Simulation summary

r2SCAN gives intermetallic TcRu3 [P63/mmc, no. 194] an electrons per atom (filled shells, Tc 4d) of 5.9, a band centre from the Fermi level (filled shells, Tc 4d) of -3.06 eV, an electrons per atom (filled shells, Ru 4d) of 7.2 and a band centre from the Fermi level (filled shells, Ru 4d) of -3.12 eV.
r2SCAN gives intermetallic Y2Pd4Zn3 [Cmce, no. 64] a width of hyperbolic range of 0.00 eV and a mean interband ε2 from 800 to 2500 nm of 50.
r2SCAN+rVV10 gives HgSO4·3H2O [Cc, no. 9] a nearest neighbours (H–O) of 0.98 Å, a nearest neighbours (S–O) of 1.48 Å and a nearest neighbours (Hg–O) of 2.26 Å.
r2SCAN gives FeNi [Fd-3m] an interband ε2 (3 eV) of 12 and an interband ε2 (5 eV) of 6.2.
r2SCAN predicts that the scandium rhodium selenide Sc6RhSe2 [P-62m, no. 189] has a nearest neighbours (Sc–Rh) of 2.64 Å and a nearest neighbours (Sc–Se) of 2.86 Å.
r2SCAN+U gives the silver nickel fluoride AgNi2F6 [P42/mnm, no. 136] a largest spin moment within a sphere of 1.73 μB, a mean spin splitting in the top 1 eV of filled states of 0.034 eV, a mean spin splitting in the bottom 1 eV of empty states of 0.14 eV and a best other order less best altermagnet of 3.4 meV per magnetic atom.
r2SCAN predicts that intermetallic SrNiRh2Ga4 [R-3m, no. 166] has a permittivity at 633 nm (ε1) of -7.4 and a permittivity at 633 nm (ε2) of 13.
r2SCAN+rVV10 gives RbCuPuTe2Se [P21/m, no. 11] a band centre from the Fermi level (filled shells, Se 4p) of -2.56 eV.
r2SCAN predicts that recoil-free γ-ray resonance absorption by tin-119 in intermetallic YFeSn3 [Cmmm, no. 65] has a mean isomer shift against CaSnO3 or SnO2 of 1.90 mm/s.
r2SCAN+U predicts that Cu3Co3Te2O16 [P1, no. 1] has a bulk over shear modulus of 1.78, a longitudinal sound speed of 6.22 km/s, a transverse sound speed of 3.53 km/s, a mean sound speed of 3.92 km/s, a Debye temperature of 533 K and a minimum lattice thermal conductivity of 1.5 W/(m K).
r2SCAN gives antiferroelectric NaCN a shear modulus of 13.1 GPa, a Young's modulus of 33.5 GPa, a Poisson ratio of 0.28, a density of 1.73 g/cm³, a hydrostatic bulk modulus of 24.5 GPa and a universal anisotropy index of 1.5. When NaCN (cubic, Fm-3m) is measured, the density is 1.6 g/cm³.
r2SCAN gives Ba3MgPtO6 [R-3c] an electron density of states mass of 14 m_e, an effective density of conduction states at 300 K of 1.4e+21 per cm³, a distance to the next conduction band of 0.00 eV, a hole mass of 3.4 m_e, a hole density of states mass of 7.4 m_e and an effective density of valence states at 300 K of 5e+20 per cm³.
r2SCAN gives Ca3Sc2(SeO3)6 [R-3c, no. 167] an electron density of states mass of 3.0 m_e, an effective density of conduction states at 300 K of 1.3e+20 per cm³, a distance to the next conduction band of 0.00 eV, a hole mass of 21 m_e, a hole density of states mass of 13 m_e and an effective density of valence states at 300 K of 1.1e+21 per cm³.
r2SCAN gives CuTi(PO4)2 [P1] a log moment slope with log volume of 0.01 and a hydrostatic bulk modulus of 119 GPa.
HSE06 gives CsSb2S4 [P-1, no. 2] a computed least direct gap of 2.31 eV, a computed band gap with spin-orbit coupling of 1.91 eV and a computed least direct gap with spin-orbit coupling of 2.29 eV. As measured, it has an optical gap of 2.05 eV (at an unstated temperature).
r2SCAN gives the yttrium copper sulfide YCu5S4 [Immm, no. 71] an electron mass (along a) of 0.092 m_e, an electron mass (along b) of 0.14 m_e and an electron mass (along c) of 0.24 m_e.
r2SCAN predicts that intermetallic Pd2Au3Bi4 [C2/m, no. 12] has a formation energy of -0.07 eV per atom.
r2SCAN predicts that AuCrS2 [R3m] has a mean electron effective mass of 0.70 electron masses.
r2SCAN predicts that intermetallic YNi6Ga6 [Immm, no. 71] has a volume of 13.4 Å³ per atom.
r2SCAN shifted to the HSE06 gap gives Y3O3Se [R-3, no. 148] a refractive index at 589 nm (across c) of 2.89 and a refractive index at 589 nm (along c) of 2.83.
r2SCAN gives intermetallic FeZn8 [Immm, no. 71] a site moments (Fe) of 2.73 μB.
r2SCAN+rVV10 predicts that the potassium actinium plutonium sulfide K3Ac2PuS6 [C2/m, no. 12] has an electron mass (at 16° from the normal to the bc plane) of 15 m_e.
r2SCAN predicts that intermetallic ScAu5 [P-62m, no. 189] has an absorption of a small sphere in water (400 to 700 nm) of 16 μm²/μm³ and an absorption of a small sphere in water (700 to 1350 nm) of 7.5 μm²/μm³.
r2SCAN predicts that the lanthanum hafnium oxide La2HfO5 [Pnma, no. 62] has an elastic constant (C11) of 193 GPa, an elastic constant (C12) of 109 GPa, an elastic constant (C13) of 95.9 GPa, an elastic constant (C22) of 271 GPa, an elastic constant (C23) of 125 GPa and an elastic constant (C33) of 221 GPa.
r2SCAN gives ScCo4Zn8 [I4/mmm] a reflectance (450 nm) of 52 %, a reflectance (550 nm) of 51 %, a reflectance (633 nm) of 56 % and a reflectance (650 nm) of 56 %.
r2SCAN predicts that the cesium nickel protactinium sulfide Cs2Ni2PaS4 [C2/m, no. 12] has a largest spin moment within a sphere of 0.35 μB.
r2SCAN gives the uranium hafnium nitride UHfN2 [R-3m, no. 166] a volume of 13.1 Å³ per atom.
r2SCAN gives La4CNCl2 [P2/m, no. 10] a field gradient Vzz (C) of 0.58 ×10²¹ V/m², a field gradient's asymmetry (C) of 0.10, a field gradient Vzz (N) of 0.58 ×10²¹ V/m², a field gradient's asymmetry (N) of 0.58, a quadrupole coupling size (N) of 0.286 MHz and a highest NQR line (N) of 0.256 MHz.
r2SCAN predicts that intermetallic HfMnRu2 [P4/mmm, no. 123] (remark: metallic, and in good metals electrons carry most of the heat) has a bulk over shear modulus of 1.87, a longitudinal sound speed of 5.39 km/s, a transverse sound speed of 3.01 km/s, a mean sound speed of 3.35 km/s, a Debye temperature of 403 K and a minimum lattice thermal conductivity of 1.0 W/(m K).
r2SCAN predicts that Cu3SeCl2 [Cc, no. 9] has a states at the Fermi level of 0.61 per eV per atom.
r2SCAN predicts that intermetallic LaMnNi4 [Cmmm, no. 65] has a formation energy of -0.25 eV per atom. Experiment gives LaMnNi4 (P6/mmm) a formation enthalpy of -32 kcal/mol (298 K, aluminum solution calorimetry).
r2SCAN gives Na2PdS8O26 [P21/c, no. 14] an electron density of states mass of 18 m_e, an effective density of conduction states at 300 K of 1.9e+21 per cm³, a distance to the next conduction band of 0.00 eV, a hole density of states mass of 26 m_e, an effective density of valence states at 300 K of 3.3e+21 per cm³ and a distance to the next valence band of 0.00 eV.